## 9R lithium metal
r2SCAN meta-GGA results
average volume per atom: 21.0 Å^3/atom
expt.: volume = 21.06 Å³/atom (20 K, diffraction)

## NiFe2F8 [Immm]
DFT (PBE) results
highest magnetic moment on any atom: 3.80 μ_B
saturation magnetization: 0.00 T